Pb<sub>2</sub>ZrTiO<sub>6</sub> (space group Pmm2), +1% biaxial strain in the (010) plane | LDA+U | atomic volume: 13.3 Å^3/atom
CSi<sub>3</sub> (space group P3m1) | MACE-MPA-0 (machine-learned potential) | atomic volume: 14.6 Å^3/atom
Ga<sub>2</sub>AlAs<sub>2</sub>Sb (space group Cm), -2.25% uniaxial strain along [001] | PBE | atomic volume: 25.4 Å^3/atom
IrCu (space group Cmmm) | MACE-MPA-0 (machine-learned potential) | atomic volume: 13.7 Å^3/atom
orthorhombic InS | LDA | atomic volume: 22.4 Å^3/atom; vs measured: volume 23.29 Å³/atom (diffraction)
IrMoO<sub>5</sub> (space group Amm2), +3% biaxial strain in the (001) plane | PBE | atomic volume: 14.0 Å^3/atom
InF<sub>3</sub> (space group Pnma) | PET-OMAD-S (machine-learned potential) | atomic volume: 11.6 Å^3/atom; vs measured: InF3 (R-3c): volume 15.19 Å³/atom (diffraction)
Sn2Si3Ge5 (space group R3m) | SevenNet-l3i5 (machine-learned potential) | atomic volume: 24.7 Å^3/atom
Pb<sub>2</sub>FeN<sub>2</sub> (space group I4/mmm) | rev-vdW-DF2 | atomic volume: 18.8 Å^3/atom
zinc-blende SnGe | GFN1-xTB (tight binding) | atomic volume: 28.3 Å^3/atom
CdZn<sub>3</sub>O<sub>4</sub> (space group Cm), +2% uniaxial strain along [100] | PBE+D3(BJ) | atomic volume: 13.3 Å^3/atom
Ga<sub>2</sub>NAs (space group P-4m2) | r²SCAN | atomic volume: 16.4 Å^3/atom
W2In2PC (space group Amm2) | PBE+D3(BJ) | atomic volume: 16.6 Å^3/atom
HfZrGe<sub>2</sub>O<sub>8</sub> (space group I-4) | MACE-MPA-0+D3(BJ) (machine-learned potential) | atomic volume: 10.5 Å^3/atom
ZnIn<sub>2</sub>S<sub>4</sub> (space group I-4) | PBEsol | atomic volume: 23.3 Å^3/atom; vs measured: ZnIn2S4 (R3m): volume 22.65 Å³/atom (diffraction)
BaTiO<sub>3</sub> (space group Amm2) | PBE | atomic volume: 13.5 Å^3/atom; vs measured: volume 12.85 Å³/atom (diffraction)
Cd<sub>4</sub>ZnSe<sub>5</sub> (space group I-4m2), +1.6% uniaxial strain along [001] | Stillinger-Weber (force field) | atomic volume: 26.8 Å^3/atom
HfTi<sub>3</sub>O<sub>8</sub> (space group Cm) | PBEsol | atomic volume: 12.5 Å^3/atom
PbSbO<sub>3</sub> (space group Pm-3m) | PBE | atomic volume: 15.1 Å^3/atom
α-Ti, +1% uniaxial strain along [1-100] | PBE | atomic volume: 17.4 Å^3/atom; vs measured: unstrained Ti (P63/mmc): volume 17.64 Å³/atom (diffraction)
Fe<sub>3</sub>NiP<sub>4</sub> (space group Pm), -1.5% uniaxial strain along [100] | revTPSS | atomic volume: 11.1 Å^3/atom
GeSi<sub>3</sub>O<sub>8</sub> (space group Immm) | PET-MAD-S 1.6 (machine-learned potential) | atomic volume: 8.2 Å^3/atom
Mg<sub>2</sub>Cd<sub>3</sub>Zn<sub>3</sub>O<sub>8</sub> (space group P3m1), +2.4% uniaxial strain along [0001] | MACE-MPA-0 (machine-learned potential) | atomic volume: 14.1 Å^3/atom
GaAlO<sub>3</sub> (space group R-3) | PBEsol | atomic volume: 9.1 Å^3/atom
Pt<sub>4</sub>SiSn<sub>3</sub> (space group Pm) | r²SCAN | atomic volume: 18.6 Å^3/atom
Si4Ge3Sn (space group Pmm2) | SevenNet-0 (machine-learned potential) | atomic volume: 23.1 Å^3/atom
WSi<sub>2</sub> (space group Fm-3m) | r²SCAN | atomic volume: 16.7 Å^3/atom; vs measured: WSi2 (I4/mmm): volume 13.48 Å³/atom (diffraction)
Fe2SeS (space group Pmc21) | PBEsol | atomic volume: 12.8 Å^3/atom
Sc2InGaO6 (space group P-6m2) | SevenNet-0+D3(BJ) (machine-learned potential) | atomic volume: 12.2 Å^3/atom
W<sub>4</sub>Ag<sub>3</sub> (space group Fmm2), -4.5% uniaxial strain along [001] | EAM (force field) | atomic volume: 16.5 Å^3/atom
W<sub>3</sub>MoSi<sub>8</sub> (space group P2/m), +1.5% biaxial strain in the (010) plane | r²SCAN | atomic volume: 13.8 Å^3/atom
Nb2Si3C5 (space group R3m), -1% uniaxial strain along [0001] | PBEsol | atomic volume: 11.7 Å^3/atom